RbMnIBr₂ (P2₁/m, No. 11)
functional: r2SCAN+U+rVV10
heat of formation: -1.4 eV/atom

Sr₂UVS₆ (P-1, No. 2)
functional: r2SCAN meta-GGA
heat of formation: -1.8 eV/atom

Ti₆CuP₂ (P-62m, No. 189)
functional: r2SCAN meta-GGA
heat of formation: -0.8 eV/atom

Ca₂PbHfO₆ (P2₁/c, No. 14)
functional: r2SCAN meta-GGA
heat of formation: -2.8 eV/atom

C₁₀H₁₅Br₂Cl₃O (P2₁, No. 4)
functional: r2SCAN+rVV10
heat of formation: -0.2 eV/atom

KFe(SO₄)₂ (P-3, No. 147)
functional: r2SCAN+U
heat of formation: -1.8 eV/atom
experimental value: KFe(SO4)2 (C2/m): formation enthalpy = -2042 kJ/mol (powder, 298 K, high-temperature oxide melt drop solution calorimetry)

Fe4CoIrSi2 (P-4m2)
functional: r2SCAN meta-GGA
heat of formation: -0.3 eV/atom

Ta₃MoZn₈ (P3m1, No. 156)
functional: r2SCAN meta-GGA
heat of formation: -0.2 eV/atom

Fr₂Th(AsO₄)₂ (I4₁/amd, No. 141)
functional: r2SCAN meta-GGA
heat of formation: -2.3 eV/atom

Ba₃As₄P (Pnma, No. 62)
functional: r2SCAN+rVV10
heat of formation: -1.0 eV/atom

Sr₄HfP₄ (P-43n, No. 218)
functional: r2SCAN+rVV10
heat of formation: -1.3 eV/atom

SrLa2 (P-3m1)
functional: r2SCAN meta-GGA
heat of formation: 0.1 eV/atom

Sc₆Rh₅Ag (Immm, No. 71)
functional: r2SCAN meta-GGA
heat of formation: -0.9 eV/atom

Fr₂IrF₆ (I4/mmm, No. 139)
functional: r2SCAN meta-GGA
heat of formation: -2.4 eV/atom

Y₂MgNi₂ (P4/mbm, No. 127)
functional: r2SCAN meta-GGA
heat of formation: -0.3 eV/atom

NbSbSe₄ (C2/m, No. 12)
functional: r2SCAN+rVV10
heat of formation: -0.6 eV/atom

CaIrSn (P-62m, No. 189)
functional: r2SCAN meta-GGA
heat of formation: -0.6 eV/atom

MgCu₄P₃ (P4/mmm, No. 123)
functional: r2SCAN meta-GGA
heat of formation: -0.2 eV/atom

ScRhGa (P-62m, No. 189)
functional: r2SCAN meta-GGA
heat of formation: -0.9 eV/atom

NbVCAs (P-3m1, No. 164)
functional: r2SCAN meta-GGA
heat of formation: -0.7 eV/atom

C₁₂H₁₂NaO₁₂Y (C222₁, No. 20)
functional: r2SCAN+rVV10
heat of formation: -1.0 eV/atom

Ti₂S (Pnma, No. 62)
functional: r2SCAN meta-GGA
heat of formation: -1.2 eV/atom

CaMgAu6 (P4/mmm)
functional: r2SCAN meta-GGA
heat of formation: -0.4 eV/atom

Ni₇Rh (Fm-3m, No. 225)
functional: r2SCAN meta-GGA
heat of formation: 0.0 eV/atom